Computed values

* PtNiCu3 in P3m1, on the lattice of PtNiAl3: SCAN (remark: doubtful) density of states within about 0.2 eV of the Fermi energy 0.786 states/eV per atom
* ordered PtSe1.5Te0.5 in P-3m1, -2% biaxial strain in the (0001) plane: PBE+D3(BJ) (remark: doubtful: it relaxed to a cell whose proportions differ from the given one's by over 8%) V/N 20.5 Å³ per atom
* Hf3GeO8 in Cmmm: r²SCAN density ρ 9.927 g cm⁻³, ⟨d_NN⟩ 2.122 angstrom, lattice parameter a 7.054 angstrom, length of lattice vector b 9.955 angstrom, lattice constant c 3.507 angstrom, Ge-site bond length averaged over the 8 nearest neighbours 2.106 angstrom
* alpha-MnTe in P63/mmc: GGA-PBE density ρ 6.359 g cm⁻³ [experimental value: density = 6.14 g/cm³ (α, NiAs type, from older lattice constants, X-ray lattice constants)]
* SrLa4HgSe8 in I-4: GGA-PBE density ρ 6.384 g cm⁻³, ⟨d_NN⟩ 2.984 angstrom, lattice parameter a 9.071 angstrom, lattice constant c 9.329 angstrom, Sr-site bond length averaged over the 8 nearest neighbours 3.193 angstrom
* ordered Sn0.75Ge0.25O in Cm: DFT-LDA V/N 16.0 Å³ per atom
* CaAg3 in I4/mmm: r²SCAN ΔE_f -0.16 eV per atom
* ordered In0.5Ga0.5Se0.5Te0.5 in R3m, -3% biaxial strain in the (0001) plane: HSE06@PBE computed minimum vertical band gap 1.500 eV
* CrN in I4/mmm, +0.75% shear strain between [110] and [001]: r²SCAN (remark: doubtful) density of states within about 0.4 eV of the Fermi energy 0.102 states/eV per atom
* PtPdSi2 in Cc: GGA-PBE computed E_g 0.00 eV
* L12 MnPt3: r²SCAN+rVV10 density of states within about 0.2 eV of the Fermi energy 0.702 states/eV per atom, average v_F 4.802 10⁵ m/s, spin polarisation of the electronic states near the Fermi level 22.31 %, maximum atom-resolved spin moment 4.030 Bohr magnetons [experimental value: ordered moment = 3.72 μB (for Mn, Mn site, incompletely ordered alloy, polarized neutron diffraction)]
* W3Al in Pm-3n: WC V/N 15.3 Å³ per atom
* PNbS4 in I-4, -2% biaxial strain in the (001) plane: GGA-PBEsol lattice strain Δd/d_0 of the (001) planes 2.072 %
* ordered Sn1.5Ge0.5SiN4 in Pm, -1.2% biaxial strain in the (001) plane: GGA-PBEsol electron effective mass 0.24 m_0
* NaCaIn3P4 in P-43m: GGA-PBE directionally averaged hole effective mass (harmonic mean) 0.210 m_0, Voigt–Reuss–Hill shear modulus 18.74 GPa, Hill-averaged Young's modulus 49.69 GPa, elastic stiffness c11 73.50 GPa, elastic stiffness c12 34.73 GPa
* YReRu2Si2 in Cmmm: optB88-vdW density of states within about 0.2 eV of the Fermi energy 0.826 states/eV per atom
* HgZn3S4 in P3m1, +3.38% shear strain between [1-100] and [11-20]: HSE06@PBE computed E_g 1.67 eV
* NaAg2 in Fd-3m: GGA-PBE V/N 21.5 Å³ per atom [experimental value: volume = 20.72 Å³/atom (diffraction)]
* ordered Ta0.5Nb0.5P in R-3m, on the lattice of TaNbAs2: TPSS (remark: doubtful) average v_F 5.066 10⁵ m/s
* InN, -0.8% biaxial strain in the (0001) plane: PET-OMat-S (machine-learned potential) V/N 15.9 Å³ per atom [experimental value: unstrained InN (P63mc): volume = 15.39 Å³/atom (diffraction)]
* double perovskite Cs2AgInBr6 in Fm-3m: HSE03 computed minimum vertical band gap 0.963 eV [experimental value: optical gap = 2.36 eV (powder, diffuse reflectance)]
* zinc blende BP: SevenNet-l3i5 (machine-learned potential) Voigt–Reuss–Hill shear modulus 54.59 GPa, Hill-averaged Young's modulus 144.7 GPa, elastic stiffness c11 189.6 GPa, elastic stiffness c12 112.1 GPa, elastic stiffness c44 68.66 GPa, ν_H 0.325 [experimental value: shear modulus = 136 GPa, Young's modulus = 362 GPa (polycrystal, nanoindentation), C11 = 354 GPa (single crystal, picosecond interferometry at room temperature), C12 = 100 GPa (293 K), C44 = 160 GPa (zincblende, 298 K, Brillouin scattering), Poisson's ratio = 0.15 (polycrystal, derived from nanoindentation modulus and X-ray bulk modulus)]
* LiAgF2 in Cm: AM05 (remark: doubtful: it includes the strain energy of another functional's geometry) ΔE_f -1.90 eV per atom
* GaAl3As4 in Cm: GGA-PBEsol total (electronic + ionic) dielectric constant 12.5
* paraelectric LiNbO3 in R-3c, +1.5% biaxial strain in the (11-20) plane: GGA-PBE lattice strain Δd/d_0 of the (11-20) planes -0.872 %
* CrNbO4 in I-4m2, +1% biaxial strain in the (001) plane: r²SCAN net magnetic moment μ 0.50 μ_B/atom
* NaSbTe2 in R-3m, +2.4% uniaxial strain along [0001]: CHGNet 0.3.0 (machine-learned potential) frequency of the lowest Γ-point optical mode (negative values denote imaginary frequencies) 36.96 cm-1
* Mg2ZnCu3 in R-3m: SevenNet-0 (machine-learned potential) Voigt–Reuss–Hill shear modulus 27.60 GPa, Hill-averaged Young's modulus 74.86 GPa, elastic stiffness c11 126.0 GPa, elastic stiffness c12 66.55 GPa, elastic stiffness c13 64.35 GPa, elastic stiffness c33 137.8 GPa
* VPtS2Se2 in P3m1: PBE+D3(BJ) V/N 19.2 Å³ per atom
* Mn3FeCr2O8 in R-3m: r²SCAN maximum atom-resolved spin moment 4.390 Bohr magnetons
* Hf6CN3 in Pm: LAK density of states within about 0.2 eV of the Fermi energy 0.313 states/eV per atom
* ordered HfS0.5Se1.5 in P3m1: PET-OMat-S+D3(BJ) (machine-learned potential) Voigt–Reuss–Hill shear modulus 27.94 GPa, Hill-averaged Young's modulus 67.94 GPa, elastic stiffness c11 124.3 GPa, elastic stiffness c12 28.43 GPa, elastic stiffness c13 11.51 GPa, elastic stiffness c33 49.00 GPa